{"formula": "Ga4B2P5Sb", "sg": "No. 156", "xc": "PBEsol", "density of states within about 0.4 eV of the Fermi level [states/eV per atom]": 0.131}
{"formula": "MnGe", "sg": "P6/mmm", "case": "spins alternating (0001) planes", "xc": "HSE06", "density of states within about 0.4 eV of the Fermi level [states/eV per atom]": 0.475, "largest spin moment on one atom [μB]": 3.708, "energy relative to the ferromagnetic start [meV per Mn atom]": 156.1, "experimental value": "MnGe (B20 cubic, P213): ordered moment 1.83 μB (for Mn, 10 K, neutron powder diffraction)"}
{"formula": "VSiC2", "sg": "P3m1", "case": "+1% uniaxial strain along [11-20]", "xc": "HSE12s", "density of states within about 0.4 eV of the Fermi level [states/eV per atom]": 0.219}
{"formula": "Sc2Ni9Ga", "sg": "No. 123", "case": "+2.4% biaxial strain in the (001) plane, other dimensions held", "xc": "PBEsol", "remark": "doubtful: the run may have ended in a false, metastable or unconverged electronic or spin state", "density of states within about 0.4 eV of the Fermi level [states/eV per atom]": 1.148, "largest spin moment on one atom [μB]": 0.000, "energy relative to the unstrained cell [meV/atom]": 16.35, "mean in-plane stress, positive in tension [GPa]": 7.972}
{"formula": "HfZr2VS8", "sg": "No. 21", "xc": "LDA", "density of states within about 0.4 eV of the Fermi level [states/eV per atom]": 0.398, "spin polarisation near the Fermi level [%]": 57.99, "largest spin moment on one atom [μB]": 0.899}
{"formula": "ScCrO4", "sg": "No. 63", "xc": "r2SCAN", "density of states within about 0.4 eV of the Fermi level [states/eV per atom]": 0.377, "spin polarisation near the Fermi level [%]": 100, "largest spin moment on one atom [μB]": 1.038, "energy relative to the I41/amd structure [meV/atom]": 28.73}
{"formula": "HfScCu2Si2", "sg": "No. 11", "case": "-2.4% biaxial strain in the (100) plane", "xc": "SG4", "density of states within about 0.4 eV of the Fermi level [states/eV per atom]": 0.449}
{"formula": "In8Ge3", "sg": "C2/m", "xc": "PBEsol", "remark": "doubtful", "density of states within about 0.4 eV of the Fermi level [states/eV per atom]": 0.427}
{"formula": "Ta2WNbSe8", "sg": "P-6m2", "xc": "rev-vdW-DF2", "density of states within about 0.4 eV of the Fermi level [states/eV per atom]": 0.555}
{"formula": "BaScRhO6", "sg": "No. 163", "case": "-2% biaxial strain in the (0001) plane", "xc": "PBEsol", "density of states within about 0.4 eV of the Fermi level [states/eV per atom]": 0.719, "spin polarisation near the Fermi level [%]": 8.63, "largest spin moment on one atom [μB]": 0.328}
{"formula": "Nb2Co3Zn2", "sg": "No. 166", "case": "spins ferromagnetic", "xc": "PBEsol", "density of states within about 0.4 eV of the Fermi level [states/eV per atom]": 0.568, "spin polarisation near the Fermi level [%]": 12.50, "largest spin moment on one atom [μB]": 0.823, "shear modulus (Hill average) [GPa]": 43.03, "Young's modulus (Hill average) [GPa]": 118.9, "elastic constant C11 [GPa]": 282.4}
{"formula": "NbRu5CoAl5", "sg": "No. 119", "case": "at 3 GPa", "xc": "TASK", "density of states within about 0.4 eV of the Fermi level [states/eV per atom]": 0.492}
{"formula": "LiNbCoAl", "sg": "No. 131", "xc": "r2SCAN", "density of states within about 0.4 eV of the Fermi level [states/eV per atom]": 0.356, "spin polarisation near the Fermi level [%]": -7.58, "largest spin moment on one atom [μB]": 1.097, "energy relative to the F-43m order [meV/atom]": 198.0}
{"formula": "Ga8As3Sb5", "sg": "R3m", "case": "on the lattice of In8As3Sb5", "xc": "OFR2", "density of states within about 0.4 eV of the Fermi level [states/eV per atom]": 0.108}
{"formula": "V2Pt2Se7Te", "sg": "P3m1", "case": "spins alternating (10-10) planes", "xc": "HSE06+D3(BJ)", "density of states within about 0.4 eV of the Fermi level [states/eV per atom]": 0.267, "largest spin moment on one atom [μB]": 1.680}
{"formula": "Pd3Pt2Ni3", "sg": "No. 160", "case": "spins ferromagnetic", "xc": "PBEsol", "density of states within about 0.4 eV of the Fermi level [states/eV per atom]": 1.478, "spin polarisation near the Fermi level [%]": -43.02, "largest spin moment on one atom [μB]": 0.817}